DFT results

| compound | space group | system | method | remark | result | lab value |
|---|---|---|---|---|---|---|
| tetragonal CGePbSn | P-4m2, tetragonal | -2.4% biaxial strain in the (001) plane | PET-OMAD-S (machine-learned potential) | - | E_strained − E_unstrained 7.171 meV per atom; mean biaxial stress (tension positive) -2.109 GPa | - |
| tetragonal Pb2STe | P4/mmm, tetragonal | +1.8% shear strain between [110] and [001] | DFT (PBE) | - | E_strained − E_unstrained 0.484 meV per atom; shear stress 0.275 GPa | - |
| NaTiNCl | R3m | - | DFT (PBEsol) | - | volume per atom 14.6 Å³ per atom | - |
| monoclinic In3N7Sc4 | C2/m, monoclinic | - | DFT (PBE) | - | volume per atom 12.2 Å³ per atom | - |
| trigonal CdMgS2 | P3m1, trigonal | - | PBE0@PBE | - | calculated smallest valence-to-conduction band gap at the same k-point 3.691 eV | - |
| Ba2AuSbS4 | Pmmm | - | DFT (PBEsol) | doubtful | unit cell dimension c 9.894 Å | - |
| tetragonal Cd2SeTe | P-4m2, tetragonal | -3.6% biaxial strain in the (110) plane, other dimensions held | mBJ | - | harmonic average of the effective mass of holes over crystal directions 0.349 m₀ | - |
| Cd2SSe | R3m | +3.6% shear strain between [11-20] and [0001] | vdW-DF2 | doubtful: the gap is so narrow that the bands may be inverted | conduction-band effective mass 0.04 m₀ | - |
| B2 MnPd | - | +1% biaxial strain in the (001) plane | DFT (PBEsol) | - | DOS within ~0.4 eV of EF 0.601 states/eV per atom; E_strained − E_unstrained -4.099 meV per atom; mean biaxial stress (tension positive) -2.425 GPa | - |
| L21 AlNbRu2 | - | at 1.5 GPa | DFT (PBEsol) | - | DOS within ~0.2 eV of EF 0.081 states/eV per atom; isotropically averaged Drude plasma energy 1.632 eV; direction-averaged ρλ 79.77 10⁻¹⁶ Ω m² | - |
| monoclinic Pb4STe3 | Pm, monoclinic | - | DFT (PBE) | - | volume per atom 34.2 Å³ per atom | - |
| InAl2Bi3 | I-4m2 | - | DFT (PBEsol) | doubtful | Hill shear modulus 18.24 GPa; Young's modulus (Voigt–Reuss–Hill average) 47.58 GPa; stiffness matrix element C11 66.45 GPa; stiffness matrix element C12 24.08 GPa; stiffness matrix element C13 31.46 GPa; stiffness matrix element C33 57.34 GPa | - |
| cubic AgF6GaK2 | Fm-3m, cubic | on the lattice of K2AgInF6 | PET-OMat-S+D3(BJ) (machine-learned potential) | without LO-TO splitting | maximum zone-center phonon frequency (no LO-TO splitting) 472 1/cm | - |
| tetragonal BrITl2 | P4/mmm, tetragonal | - | HSEsol | - | calculated Eg 2.10 eV | - |
| trigonal Ag2CuSn | P3m1, trigonal | - | PBE+rVV10L | doubtful | avg. Fermi velocity vF 9.256 10⁵ m/s | - |
| rhombohedral S4TiZr | R-3m, rhombohedral | - | DFT (r2SCAN) | - | volumetric mass density 4.092 g/cc; average nearest-neighbor distance 2.498 Å; cell length a 4.651 Å; unit cell dimension c 17.37 Å; mean distance between the S site and its first-shell neighbors 2.840 Å | - |
| monoclinic C4NbTa3 | C2/m, monoclinic | +1.6% uniaxial strain along [010] | DFT (r2SCAN) | - | volume per atom 11.3 Å³ per atom | - |
| tetragonal Li3O4Sb | I4/mmm, tetragonal | +2.4% biaxial strain in the (001) plane, other dimensions held | PET-OMAD-S (machine-learned potential) | - | E_strained − E_unstrained 10.10 meV per atom; mean biaxial stress (tension positive) 6.900 GPa | - |
| MoNbO4 | - | two-dimensional (2D) nanosheet, +2.4% biaxial strain in its plane | MACE-MPA-0 (machine-learned potential) | - | E_strained − E_unstrained 23.10 meV per atom; average in-plane stress (tensile positive) 5.654 N/m | - |
| rhombohedral Pb2SSe | R-3m, rhombohedral | -1.5% uniaxial strain along [1-100], other dimensions held | GLLB-SC | - | calculated Eg 0.95 eV | unstrained PbS0.5Se0.5 (alloy, Fm-3m): band gap 0.33 eV (300 K) |
| cubic Ba4OSe3 | Pm-3m, cubic | - | MACE-MPA-0 (machine-learned potential) | - | lowest q = 0 optical phonon frequency ν_opt (minus sign if imaginary) -141.5 1/cm | - |
| fcc Ni | - | - | DFT (r2SCAN) | - | density of states at the Fermi level 1.194 states/eV per atom; avg. Fermi velocity vF 3.685 10⁵ m/s; spin polarization P close to the Fermi level -76.87 %; Hill shear modulus 110.4 GPa; Young's modulus (Voigt–Reuss–Hill average) 283.9 GPa; stiffness matrix element C11 314.0 GPa | shear modulus 75.8 GPa (polycrystal, 293 K, soft), Young's modulus 210 GPa (approximate), C11 248.1 GPa (fcc, 298 K) |
| monoclinic AlAsPTl | Cc, monoclinic | - | PET-OMat-S (machine-learned potential) | - | Hill shear modulus 30.83 GPa; Young's modulus (Voigt–Reuss–Hill average) 78.28 GPa; Poisson's ratio (Voigt–Reuss–Hill average) 0.270; longitudinal sound speed in the polycrystalline material 4.230 km/s; polycrystalline transverse sound velocity 2.376 km/s; ΘD (elastic) 267.0 K | - |
| MoWO5 | I4mm | at 10 GPa | rev-vdW-DF2 | - | volume per atom 16.2 Å³ per atom | - |
| orthorhombic Ga4Na9 | Cmcm, orthorhombic | on the lattice of Na9Sn4 | DFT (r2SCAN) | - | average nearest-neighbor distance 2.983 Å; mean distance between the Ga site and its first-shell neighbors 3.109 Å | - |
| orthorhombic HfO6Sr2Ti | Pmm2, orthorhombic | +0.75% uniaxial strain along [100] | DFT (PBEsol) | - | E_strained − E_unstrained 0.579 meV per atom; axial stress under uniaxial loading (tensile positive) 2.098 GPa | - |
| CoCrS2Br2 | - | sheet, -0.8% biaxial strain in its plane | DFT (PBEsol) | - | average nearest-neighbor distance 2.315 Å; thickness between the outermost atoms 5.533 Å; minimum first-shell distance around Co 2.213 Å; longest Co bond length in the first coordination shell 2.378 Å | - |
| Y3ScCu4 | Im-3m | - | DFT (LDA) | - | volume per atom 18.3 Å³ per atom | - |
| orthorhombic AlAs2Ga2P | Imm2, orthorhombic | +2.4% uniaxial strain along [001], other dimensions held | DFT (LDA) | - | E_strained − E_unstrained 4.634 meV per atom; axial stress under uniaxial loading (tensile positive) 2.857 GPa | - |
| trigonal GeSiSn2 | P3m1, trigonal | +0.75% biaxial strain in the (0001) plane | PET-OMAD-S (machine-learned potential) | without LO-TO splitting | maximum zone-center phonon frequency (no LO-TO splitting) 322 1/cm | - |
| cubic C3NTi4 | Pm-3m, cubic | - | DFT (PBEsol) | without LO-TO splitting | maximum zone-center phonon frequency (no LO-TO splitting) 603 1/cm | - |
| monoclinic Hf2N4TiZr | Cm, monoclinic | +0.8% biaxial strain in the (001) plane | DFT (PBE) | - | cell length a 10.61 Å; cell length b 3.206 Å; unit cell dimension c 5.487 Å; volumetric mass density 9.973 g/cc; average nearest-neighbor distance 2.225 Å; minimum first-shell distance around Zr 2.239 Å | - |